Computed values

1. Li9BiSb2 (Immm), (001)-plane biaxial strain: +0.75%: SevenNet-l3i5 (machine-learned potential) average volume per atom 18.2 Å^3/atom
2. Cs2TcF6 (P-3m1): DFT (PBEsol) average volume per atom 18.3 Å^3/atom; vs lab value: volume = 18.66 Å³/atom (200 K, diffraction)